Computed values

We ran r2SCAN meta-GGA on the (111) facet of pyrochlore Gd<sub>2</sub>Hf<sub>2</sub>O<sub>7</sub> (remark: may be polar) and found that its surface energy is 1.62 J/m².
We ran HSE06 hybrid DFT on Ga<sub>2</sub>AlN<sub>3</sub> (I-4m2) and found that its calculated E<sub>gap</sub> is 3.72 eV. As measured, Ga2AlN3 (alloy, P63mc) has a band gap of 4.09 eV (film, photoluminescence peak).
When SnTa<sub>2</sub>F<sub>12</sub> (P2<sub>1</sub>3) is calculated with r2SCAN meta-GGA, the volume is 15.6 Å³ per atom.
When Cs<sub>2</sub>Ba<sub>4</sub>CuZn<sub>4</sub>Ge<sub>4</sub>Si<sub>25</sub> (I-4) (compare: mixture) is calculated with RPBE, the volume calculated with the RPBE functional is 22.60 Å³ per atom and the E<sub>form</sub> (GGA-RPBE) is -0.144 eV atom⁻¹.
When Ag2ZnBr2Cl2 (F-43m) is calculated with r2SCAN meta-GGA, the net magnetic moment μ is 0.00 μB per atom.
We ran HSE06 hybrid DFT on NaNbN2 (C2/c) and found that its calculated E<sub>gap</sub> is 2.24 eV.
We ran PBEsol, at the ground state's structure on YOI (P4/nmm) and found that its estimated E<sub>C</sub> − E_5d(Ce³⁺) is 0.66 eV.
When LiMnIrSb (F-43m) is calculated with r2SCAN meta-GGA, the compression modulus is 134 GPa.
When the (001) facet of MnFe<sub>2</sub>Ni (P4/mmm) is calculated with r2SCAN meta-GGA, the surface energy is 2.11 J/m².
When Cu<sub>2</sub>NiSi (P2<sub>1</sub>/m) is calculated with r2SCAN meta-GGA, the ΔE<sub>f</sub> is -0.20 eV atom⁻¹.
When Ta<sub>3</sub>WSi<sub>2</sub> (Fmm2) is calculated with r2SCAN meta-GGA, the calculated E<sub>gap</sub> is 0.00 eV.
We ran r2SCAN meta-GGA on Ti<sub>8</sub>Ta<sub>4</sub>PtAu<sub>11</sub>C<sub>8</sub> (R-3m) and found that its modulus of rigidity is 77 GPa and its elastic modulus (E) is 203 GPa.
When the (10-1) facet of AcTe<sub>3</sub> (P2<sub>1</sub>/m) is calculated with r2SCAN+rVV10, the work function is 5.07 eV.
We ran RPBE on the (0001) surface of Ir2Cu3 (R-3m) (slab: large) and found that its RPBE adsorption energy of O is 0.76 eV, its adsorption energy of CO calculated with the RPBE functional is -0.77 eV and its E<sub>ads</sub>(O) − E<sub>ads</sub>(CO) (RPBE) is 1.52 eV.
When the (021) facet of Co<sub>2</sub>GeSi (P2<sub>1</sub>) (no spin) is calculated with r2SCAN meta-GGA, the surface energy is 1.79 J/m².
When PbPd<sub>7</sub>BrF<sub>15</sub> (R3) is calculated with r2SCAN0 (remark: the magnetic order is undecided), the maximum local moment m<sub>max</sub> is 1.54 Bohr magnetons.
When In5As3Te2 (P3m1) is calculated with r2SCAN+rVV10, the volume is 30.8 Å³ per atom.
We ran r2SCAN meta-GGA on InAl(BO<sub>3</sub>)<sub>2</sub> (R-3) and found that its modulus of rigidity is 107 GPa and its elastic modulus (E) is 272 GPa.
We ran a search for surface states (r2SCAN) on Zn2P2O7 (C2/c) (face: (1 0 -1), atoms: as cut) and found that its calculated energy gap at the crystal face is 0.80 eV.
We ran r2SCAN+rVV10 on Hf2PS2 (P63/mmc) and found that its theoretical density is 7.26 g cm⁻³, its cohesive energy (E<sub>coh</sub>) is 6.23 eV atom⁻¹ and its D(E<sub>F</sub>) is 0.359 per eV per atom.
When SbO2(OH)·H2O (Pc) is calculated with r2SCAN+D4, the modulus of rigidity is 38 GPa and the elastic modulus (E) is 94 GPa.
When NaMg<sub>2</sub>AlTe<sub>4</sub> (P-42m) is calculated with HSE06 hybrid DFT, the calculated smallest valence-to-conduction band separation at the same k-point is 2.44 eV and the calculated band gap with SOC is 2.23 eV.
We ran r2SCANh on BiRhHf<sub>14</sub>Ti<sub>8</sub>O<sub>48</sub> (Cmm2) and found that its theoretical density is 7.80 g cm⁻³.
We ran r2SCAN meta-GGA on the (100) surface of GaSi4C4N (C2) and found that its surface energy is 2.50 J/m².